Task: estimate the the RPA on formation and cohesion (on PBEsol's orbitals) result for YPb (I41/amd).
Answer: RPA formation energy -0.64 eV atom⁻¹ and RPA cohesive energy 4.06 eV atom⁻¹

Task: estimate the r2SCAN result for Fe<sub>2</sub>O<sub>5</sub>Sr<sub>2</sub> (I4/mmm, No. 139).
Answer: density 5.11 g cm⁻³, E<sub>hull</sub> (compound itself excluded from the hull) 118 meV/atom and energy of cohesion 5.28 eV atom⁻¹

Q: What does r2SCAN give for GeIrLi (Pnma, No. 62) (spin polarisation off)?
A: The ΔH<sub>f</sub> is -0.5 eV atom⁻¹.

Task: estimate the r2SCAN result for KSi3O2N3 (R3).
Answer: density 3.40 g cm⁻³, E<sub>hull</sub> (compound itself excluded from the hull) 185 meV/atom and energy of cohesion 5.55 eV atom⁻¹

Task: estimate the r2SCAN result for LaRh2B (Cmcm).
Answer: ΔH<sub>f</sub> -0.8 eV atom⁻¹

Q: What does HSE06 give for AuBa<sub>2</sub>O<sub>6</sub>Ta (I4/mmm, No. 139)?
A: The computed direct band gap is 2.61 eV.

Task: estimate the PBE result for BaPbV2O6 (Fm-3m).
Answer: shear modulus 93.7 GPa and Young's modulus 238 GPa

Task: estimate the HSE06 result for Cu<sub>2</sub>MgO<sub>2</sub> (P4<sub>1</sub>2<sub>1</sub>2, No. 92).
Answer: computed direct band gap 2.25 eV, density 4.97 g cm⁻³ and E<sub>hull</sub> (compound itself excluded from the hull) 68 meV/atom

Q: What does r2SCAN give for CuGaNiO<sub>4</sub> (Imma, No. 74)?
A: The computed band gap E<sub>g</sub> is 0.0 eV.

Task: estimate the PBEsol result for Cr<sub>3</sub>IrN (P-4m2, No. 115).
Answer: volume 11 Å³ per atom

Task: estimate the r2SCAN result for AlBe<sub>2</sub>U<sub>6</sub> (P6/mmm, No. 191).
Answer: computed band gap E<sub>g</sub> 0.0 eV

Task: estimate the r2SCAN result for Sr2Cu2O5 (P4/mmm).
Answer: density 5.71 g cm⁻³, energy of cohesion 4.56 eV atom⁻¹ and density of states at the Fermi level 0.332 per eV per atom

Task: estimate the r2SCAN result for MoSi2-type Al<sub>2</sub>Os (spin polarisation off).
Answer: K<sub>0</sub> 206 GPa

Q: What does a relaxation time of 10 fs in r²SCAN with spin-orbit coupling give for AgAsHgTe<sub>3</sub> (Cc, No. 9) (temperature: 300, doping: 20)?
A: The n-type PF_max (300 K, τ = 10 fs) is 11.2 μW/(cm K²) and the maximum p-type power factor at room temperature (τ = 10 fs) is 8.1 μW/(cm K²).

Q: What does r²SCAN+U give for RbFe2Cl6 (P-6m2)?
A: The volume is 29 Å³ per atom.

Q: What does r²SCAN+U give for PdVF6 (P-1)?
A: The largest site-resolved magnetic moment is 1.41 μ_B, the net magnetization is 0.00 T and the magnetic energy difference ΔE = E<sub>other</sub> − E<sub>FM</sub> (lowest-energy other order) is -40.7 meV per magnetic atom.

Q: What does HSE06 give for O<sub>6</sub>Sr<sub>2</sub>TeZn (R-3m, No. 166)?
A: The computed direct band gap is 4.26 eV.
Measurements on O6Sr2TeZn (C2/m) find a band gap of 4.14 eV (powder, 298 K, diffuse reflectance).

Q: What does r2SCAN give for CuGa<sub>2</sub>Hf<sub>2</sub>Y (Cmcm, No. 63)?
A: The shear modulus is 49 GPa and the Young's modulus is 127 GPa.

Q: What does r2SCAN give for Li2BaPbO4 (I-42m)?
A: The total magnetic moment per atom is 0.0 μB per atom.

Task: estimate the HSE06 result for caesium cadmium nitrite (R3, No. 146).
Answer: computed band gap E<sub>g</sub> 4.3 eV

Q: What does r2SCAN give for GaLuO<sub>3</sub> (P6<sub>3</sub>/mmc, No. 194)?
A: The total magnetic moment per atom is 0.0 μB per atom.

Task: estimate the r2SCAN result for MoSnTi (P6<sub>3</sub>/mmc, No. 194).
Answer: largest site-resolved magnetic moment 0.95 μ_B, net magnetization 0.37 T, absolute DOS spin polarization at E<sub>F</sub> 11 % and magnetic energy difference ΔE = E<sub>other</sub> − E<sub>FM</sub> (lowest-energy other order) 5.1 meV per magnetic atom

Q: What does r2SCAN give for Hf<sub>3</sub>Ni<sub>2</sub> (P4/mbm, No. 127)?
A: The density is 12.66 g cm⁻³, the energy of cohesion is 6.03 eV atom⁻¹ and the density of states at the Fermi level is 0.94 per eV per atom.

Q: What does HSE06 give for AsF<sub>8</sub>Sb (P1, No. 1)?
A: The computed direct band gap is 6.37 eV.